DFT results

| crystal | symmetry | method | remark | result | experimental value |
|---|---|---|---|---|---|
| LiNbO3-type lithium metatantalate | - | DFT-HSE06 | - | computed direct band gap 5.46 eV; computed band-gap energy (incl. SOC) 5.31 eV | smallest direct gap 4.9 eV (298 K), band gap 4.7 eV |
| Ba4P2O | Cmce, orthorhombic | DFT-HSE06 | - | computed direct band gap 1.59 eV | - |
| CdAs2 (cadmium diarsenide) | I4122, tetragonal | DFT-r2SCAN | - | computed direct band gap 1.18 eV | - |
| Rb3TlO3 | P21/c, monoclinic | DFT-HSE06 | - | computed direct band gap 2.92 eV | - |
| α-bismuth trioxide | - | DFT-HSE06 | - | computed direct band gap 3.51 eV | Bi2O3 (β, tetragonal, P-421c): band gap 2.58 eV |
| LiGeSbTe3 | P3m1, trigonal | DFT-HSE06 | - | computed direct band gap 1.20 eV | - |
| YAlCO | P63mc | DFT-HSE06 | - | computed direct band gap 3.10 eV; computed band-gap energy (incl. SOC) 2.19 eV | - |
| La2CoGaO6 | R-3, rhombohedral | DFT-HSE06 | - | computed direct band gap 3.68 eV; computed band-gap energy (incl. SOC) 3.68 eV | - |
| Sc4Zr3O12 | P-1 | DFT-HSE06 | - | computed direct band gap 5.87 eV; computed band-gap energy (incl. SOC) 5.82 eV | - |
| Li4NCl | R-3m | DFT-HSE06 | - | computed direct band gap 3.09 eV; mass density 1.72 g/cm^3; ΔE vs. competing phases -7 meV atom⁻¹ | - |
| Mg2Ge2Sb3P | C2, monoclinic | DFT-HSE06 | - | computed direct band gap 1.18 eV | - |
| K8As2Te | Immm, orthorhombic | DFT-HSE06 | - | computed direct band gap 1.15 eV | - |
| InAlS3 | P61, hexagonal | DFT-HSE06 | - | computed direct band gap 3.53 eV; computed band-gap energy (incl. SOC) 3.44 eV | - |
| ErAgTe2 | P3m1, trigonal | DFT-HSE06 | 4f levels left out | computed direct band gap 2.48 eV | - |
| Ga8O5(BO4)(BO3)3 | Cm, monoclinic | DFT-HSE06 | - | computed direct band gap 4.82 eV; mass density 4.35 g/cm^3; ΔE vs. competing phases 6 meV atom⁻¹ | Ga8O5(BO4)(BO3)3 (C2/m): band gap 4.46 eV (powder, sol-gel synthesis) |
| Ag2GeS3 | P21/c, monoclinic | DFT-HSE06 | - | computed direct band gap 2.23 eV | Ag2GeS3 (Cmc21): smallest direct gap 2.13 eV (powder, UV-vis diffuse reflectance) |